SnSi2O6 [C222] | rigid-ion Morse (force field) (remark: without LO-TO splitting) | top zone-centre optical mode: 1063 1/cm
InAuS3 [Cc], biaxially strained by -0.75% in the (001) plane | DFT (PBEsol) | calculated smallest direct gap: 1.482 eV
SrSnO2 [P4mm] | rev-vdW-DF2 (remark: doubtful: the cell is unstable against strain in DFT) | elastic modulus C11: 82.86 GPa | elastic modulus C12: 105.6 GPa | elastic modulus C13: 41.94 GPa | elastic modulus C33: 31.91 GPa | elastic modulus C44: 27.55 GPa
MoFeB2 [Pmc21], biaxially strained by +2% in the (100) plane | DFT (PBEsol) | electronic DOS in a window of about ±0.2 eV centered on the Fermi energy: 0.656 states/eV per atom | spin polarization around the Fermi energy: -40.76 % | highest spin magnetic moment among all atomic sites: 1.394 Bohr magnetons | energy relative to the unstrained structure: 12.38 meV/atom | half-trace of the in-plane stress tensor (compression negative): 10.70 GPa
TaNb2AsO10 [Pm], under uniaxial strain of -1% in the [010] direction | r2SCAN meta-GGA | directionally averaged hole effective mass (harmonic mean): 1.739 mₑ | energy relative to the unstrained structure: 0.987 meV/atom | tension-positive uniaxial stress: -2.209 GPa
IrWO5 [Amm2] | rSCAN | heat of formation: -1.52 eV/atom
Ca2Au2Pb [P4/mbm], under uniaxial strain of +2% in the [110] direction | r2SCAN meta-GGA | average volume per atom: 25.2 Å3/atom [observed: unstrained Ca2Au2Pb (P4/mbm): volume 24.72 Å³/atom (293 K, diffraction)]
Zn4Ga2O7 [P63/mmc] | DFT (PBEsol) | electron effective mass m*: 0.17 mₑ
Be2YNbSi2 [P-3m1] | DFT (PBEsol) | average volume per atom: 14.6 Å3/atom
GeSiO4 [P21/c], +1.5% uniaxial strain along [001], other dimensions held | DFT (PBEsol) | directionally averaged hole effective mass (harmonic mean): 1.290 mₑ | energy relative to the unstrained structure: 2.402 meV/atom | tension-positive uniaxial stress: 6.519 GPa
LiBeAs [P63/mmc] | PET-MAD-S 1.6 (machine-learned potential) | bulk modulus: 54 GPa
manganese monoselenide [I-4m2], biaxially strained by -1% in the (110) plane | DFT-LDA | highest phonon frequency at q = 0 for the cell used in the calculation: 250.3 1/cm | highest spin magnetic moment among all atomic sites: 3.707 Bohr magnetons | energy relative to the unstrained structure: 0.497 meV/atom | half-trace of the in-plane stress tensor (compression negative): -0.331 GPa
Sc2Mn2N3Cl3 [P-6m2] | revPBE | electronic DOS in a window of about ±0.2 eV centered on the Fermi energy: 0.169 states/eV per atom | spin polarization around the Fermi energy: 65.44 % | highest spin magnetic moment among all atomic sites: 3.987 Bohr magnetons
ZnSiSb2 [R3m] | PET-OMat-S (machine-learned potential) | lowest zone-centre optic mode frequency (negative when imaginary): 35.14 1/cm
B2PN, sheet, εxx = +1.6%, other strain components zero, x ∥ shortest lattice vector | PET-MAD-S 1.6 (machine-learned potential) | energy relative to the unstrained structure: 4.464 meV/atom | σ2D (uniaxial, tensile positive): 2.594 N/m
CoCuSi2 [Pmn21], (100) in-plane biaxial strain of -2.25%, no out-of-plane cell relaxation | DFT (PBE) | electronic DOS in a window of about ±0.2 eV centered on the Fermi energy: 0.341 states/eV per atom | energy relative to the unstrained structure: 14.17 meV/atom
tantalum monophosphide [P-6m2] | DFT (PBE) (remark: without LO-TO splitting) | top zone-centre optical mode: 360 1/cm [observed: TaP (I41md): highest zone-centre phonon 411 cm⁻¹ (single crystal, Raman at room temperature)]
MnRhPd4 [Pnma] | DFT (PBE) | highest spin magnetic moment among all atomic sites: 3.750 Bohr magnetons
iron platinum [Imm2] | DFT (PBEsol) | maximum first-shell bond length around platinum: 2.772 angstrom
Mo4CrNiP6 [C2/m] | DFT (PBE) | heat of formation: -0.53 eV/atom
ScGaO3 [P63/mmc] | HSE06 hybrid DFT | calculated band gap: 4.72 eV
InGaPAs [R3m] | DFT (PBEsol) | lattice constant a: 4.080 angstrom | lattice constant c: 20.00 angstrom | ρ: 5.019 g/cm^3 | nearest-neighbor distance averaged over all atoms: 2.427 angstrom
wurtzite zinc monoselenide, (0001) in-plane biaxial strain of +3%, no out-of-plane cell relaxation | PET-MAD-S 1.6 (machine-learned potential) (remark: without LO-TO splitting) | top zone-centre optical mode: 197 1/cm [observed: unstrained ZnSe (zinc blende, F-43m): highest zone-centre phonon 205 cm⁻¹ (powder, 300 K, Raman scattering)]
boron nitride, sheet | revPBE+D3 | calculated band gap: 4.70 eV
Cd3Hg3S4Se2 [Cm] | SevenNet-0 (machine-learned potential) | average volume per atom: 27.9 Å3/atom
Ti5HfCN5 [Cm] | GFN1-xTB (tight binding) | average volume per atom: 9.5 Å3/atom
Sn7Si5 [C2] | optB88-vdW | average volume per atom: 29.7 Å3/atom
Sr2PbZrO6 [P4/mmm] | DFT (PBE) (remark: doubtful: it includes the strain energy of another functional's geometry) | heat of formation: -2.47 eV/atom
W4As3Te2Br3 [Pm] | PBE+D3(BJ) | heat of formation: 0.03 eV/atom
SrCaHfZrO6 [F-43m] | DFT (PBEsol) | average volume per atom: 13.8 Å3/atom
PdPtSi2 [Pmn21], biaxially strained by +3% in the (001) plane | r2SCAN meta-GGA | average volume per atom: 15.4 Å3/atom
lonsdaleite (carbon) [P63/mmc], biaxially strained by -2% in the (0001) plane | SCC-DFTB (tight binding) | lowest zone-centre optic mode frequency (negative when imaginary): 579.9 1/cm